BaPbTi2O6 (P4/mmm)
functional: PBEsol
computed smallest direct gap: 1.920 eV

ordered Si0.75Ge0.25O2 (Pmmm)
functional: LDA
computed smallest direct gap: 3.818 eV

ordered RuGe0.25Si0.75 (R3), uniaxial strain ∥ [0001]: +4.5%
functional: PBE
remark: doubtful: the gap is so narrow that the bands may be crossed or inverted
computed smallest direct gap: 0.162 eV

ZnMgSi2O6 (Cm)
functional: PBE0@PBE
computed smallest direct gap: 6.392 eV

ordered Mg0.8Cd0.2Te (R3m)
functional: HSE06
computed smallest direct gap: 2.383 eV

Al4In7GaN12 (P3m1)
functional: vdW-DF-cx
computed smallest direct gap: 0.597 eV

GaTlSSe (P3m1)
functional: PBE+D3(BJ)
computed smallest direct gap: 0.177 eV

Ga3PAsSb (Cm)
functional: PBE
computed smallest direct gap: 0.452 eV

ZnCdMg2O4 (Pm), under biaxial strain of -1% in the (001) plane
functional: r2SCAN
computed smallest direct gap: 1.702 eV

Ti3SrBa2O9 (Cmmm), uniaxial strain ∥ [100]: -0.8%
functional: PBEsol
computed smallest direct gap: 1.893 eV

ordered ZrS1.5Se0.5, isolated sheet
functional: HSE06@PBE
computed smallest direct gap: 1.734 eV

CdTe (cadmium telluride)
functional: HSE06
computed smallest direct gap: 1.168 eV
expt.: band gap 1.5 eV (bulk)

ordered Sc0.875Ga0.125N (Cmmm)
functional: PBE
remark: doubtful: the gap is so narrow that the bands may be crossed or inverted
computed smallest direct gap: 0.078 eV

BiSb3Se2Te4, isolated sheet
functional: PBE
computed smallest direct gap: 0.987 eV

AlBAs2, isolated sheet, at the lattice parameters of AlBP2
functional: HSE06
computed smallest direct gap: 2.218 eV

Cd2CaAs2 (P-3m1)
functional: PBE+D3(BJ)
computed smallest direct gap: 0.199 eV

Ru3OsP8 (C2/m)
functional: HSEsol
computed smallest direct gap: 1.851 eV

ordered CdSe0.75Te0.25 (Pmm2)
functional: LDA
computed smallest direct gap: 0.173 eV

HfCl4 (hafnium tetrachloride) (P2/c), uniaxial strain ∥ [001]: -3%
functional: LDA
computed smallest direct gap: 3.867 eV

BiSbSe2Te (R3m), +2.4% biaxial strain parallel to (0001), zero out-of-plane strain
functional: r2SCAN+D3(BJ)
computed smallest direct gap: 0.574 eV
expt.: unstrained BiSbSe2Te (tetradymite solid solution, R-3m): band gap 0.3 eV (77 K, scanning tunneling spectroscopy)

Cd3MgS2Se2 (Cm), under biaxial strain of -1% in the (001) plane
functional: PW91
computed smallest direct gap: 1.056 eV

CdCaAsBr (P-6m2), at the lattice parameters of CaCdAsCl
functional: PBEsol
remark: doubtful: the gap is so narrow that the bands may be crossed or inverted
computed smallest direct gap: 0.019 eV

NbTaO5 (Pm), pressurized to 12 GPa
functional: GW (G₀W₀@PBEsol)
computed smallest direct gap: 4.782 eV

Au3NaSe2 (P-3m1)
functional: GW (G₀W₀@LDA)
computed smallest direct gap: 1.591 eV

ordered Sn0.5Si0.125Ge0.375 (P3m1), under biaxial strain of -1.5% in the (0001) plane
functional: HSEsol
computed smallest direct gap: 0.326 eV

ordered Zr0.5Hf0.5O2 (P-4m2)
functional: optB88-vdW
computed smallest direct gap: 4.378 eV

PbHfZn2O6 (R3)
functional: PBEsol
computed smallest direct gap: 1.555 eV

Cd2PbS3 (Cc), uniaxial strain ∥ [010]: -1.2%
functional: RPBE
computed smallest direct gap: 2.123 eV

SrFe2HfO6 (R3), +1% biaxial strain in the (0001) plane
functional: mBJ
computed smallest direct gap: 2.557 eV

YbBaPBr (R3m)
functional: HSE06
remark: 4f levels left out
computed smallest direct gap: 2.173 eV

ordered Cd0.25Zn0.75S (Amm2)
functional: PW91
computed smallest direct gap: 1.797 eV
expt.: Cd0.25Zn0.75S (alloy, P63mc): band gap 3.2 eV (film, optical absorption)

ordered Ge0.5Si0.5O2 (C222_1)
functional: HSE06@PBE
computed smallest direct gap: 6.318 eV